Simulation summary

At the BEEF-vdW level, KZnSO<sub>4</sub>F in C2/c (remark: doubtful) shows a hole mass (harmonic mean over directions) of 3.876 m_e.
At the r2SCAN+D4 level, BaMg2As2O8 in R-3 (at 1.5 GPa) shows a static dielectric constant of 9.
According to PBEsol, MgTe in F-43m (+1.6% uniaxial strain along [001]) has an energy relative to the unstrained cell of 0.548 meV/atom and a uniaxial stress, positive in tension of 0.338 GPa.
According to r2SCAN, Sn2Si in P3m1 has a volume of 30 Å³/atom.
At the HSE06 level, MoP2 in C2/m (at 3 GPa) shows a computed band gap of 0.0 eV. In the lab, MoP2 (orthorhombic Cmc21) at ambient pressure shows a band gap of 0 eV (metallic, no gap).
At the LDA level, TaNb<sub>2</sub>Co<sub>2</sub>Mo in Cmmm shows a volume of 14 Å³/atom.
At the r2SCAN level, monoclinic Zn2HgBeMg2Te6 in C2 (remark: without LO-TO splitting) shows a highest zone-center phonon frequency of 420 cm-1.
According to PET-OMAD-S (machine-learned potential), ordered InP<sub>0.875</sub>As<sub>0.125</sub> in R3m has a lowest optical phonon at the zone centre (negative if imaginary) of 26.04 cm⁻¹, a mean lattice thermal conductivity at 300 K of 29.25 W/(m K), a lattice thermal conductivity across the c axis at 300 K of 31.05 W/(m K), a lattice thermal conductivity along the c axis at 300 K of 25.65 W/(m K) and a mean lattice thermal conductivity at 300 K with a single isotope of each element of 29.38 W/(m K).
According to HSE06, ordered Sc<sub>0.75</sub>Ga<sub>0.25</sub>N in Cmmm has a computed smallest direct gap of 1.569 eV.
At the PBEsol level, MgIrGa in I4mm (remark: doubtful: differences from other cells or methods may come from unequal k-meshes, smearings or other settings; without LO-TO splitting) shows a highest zone-center phonon frequency of 322 cm-1.
According to r2SCAN, alpha-WB has a resistivity from phonons at 300 K (in the basal plane) of 13.54 μΩ cm, a resistivity from phonons at 300 K (along c) of 18.66 μΩ cm, an electron-phonon coupling constant λ of 0.464 and an electrons' mean free path at 300 K of 7.623 nm. Experiment gives WB (β, Cmcm) a resistivity of 86 μΩ cm. Experiment gives WB (β, orthorhombic Bf CrB-type, Cmcm) a resistivity of 25 μΩ cm.
According to evGW0@r2SCAN, Cd<sub>4</sub>Zn<sub>2</sub>Se<sub>5</sub>Te in P3m1 (at 0.5 GPa) has a computed smallest direct gap of 0.982 eV.
At the PBEsol level, Cd<sub>2</sub>HgSSe<sub>2</sub> in Cmc2<sub>1</sub> shows a formation energy of -0.5 eV/atom.
At the MACE-MPA-0 (machine-learned potential) level, CsK<sub>4</sub>CuO<sub>2</sub>Se in P4/mmm (-0.75% [001] uniaxial strain) shows a volume of 30 Å³/atom.
At the r2SCAN level, Ra<sub>2</sub>LaSbO<sub>6</sub> in R-3 (+1.5% strain along the [11-20] axis, no transverse cell relaxation) (remark: doubtful) shows a static dielectric constant of 26.
At the optB86b-vdW level, Nb2Ni3RhAl6 in I4mm (at 20 GPa) shows a density of states within about 0.4 eV of the Fermi level of 0.433 states/eV per atom.